| formula | symmetry | case | theory | calculated energy gap [eV] | lab value |
|---|---|---|---|---|---|
| Hf₂S₄Te₂V | #12 | - | HSE06+D3(BJ) | 0.00 | - |
| In₂S₃ | #36 | 2D slab, 2 monolayers | HSEsol | 2.50 | bulk In2S3 (β, I41/amd): band gap = 2.0 eV (direct) |
| ordered Zr₀.₅Ti₀.₅O₂ | #13 | (010) face, 10.2 Å thin film | PBEsol+U | 3.39 | bulk Zr0.5Ti0.5O2 (alloy, Pbcn): band gap = 3.65 eV (diffuse reflectance at room temperature) |
| CNTa₂ | #36 | (110) face, 8.2 Å thin film | HSE | 0.00 | - |
| Nb3WMo2 | Cmmm | - | HSE | 0.00 | - |
| Al₂PtSiSr | #107 | (100) face, 6.3 Å thin film | HSE | 0.00 | - |
| InAl2B2As5 | R3m | (11-20) surface, 5.7 Å film | r²SCAN | 0.39 | - |
| Ca2AgAuAs2 | P-6m2 | - | MS0 | 0.00 | - |
| InPt₂Sc₃ | #123 | - | GGA-PBEsol | 0.00 | - |
| PdRh₃ | #123 | (110) face, 3.8 Å thin film | GGA-PBEsol | 0.00 | - |
| N₂TaW | #36 | - | GGA-PBEsol | 0.00 | - |
| 1T'-MoTe₂ | - | 2D slab, thickness 1 layer | HSE06+D3(BJ) | 0.00 | MoTe2 (P21/m): band gap = 0.01 eV (film, 1 layer, Arrhenius fit of resistance near charge neutrality) |
| H₂LuO₂S₂Y | #6 | - | DD-r²SCANH | 4.36 | - |
| Sc8InS4 | I4/m | (101) surface, 10.3 Å film | GGA-PBEsol | 0.00 | - |
| P₂ScTi₃ | #107 | - | r²SCAN | 0.00 | - |
| AlAs₂B | #115 | (100) face, 12.8 Å thin film | GGA-PBEsol | 0.00 | - |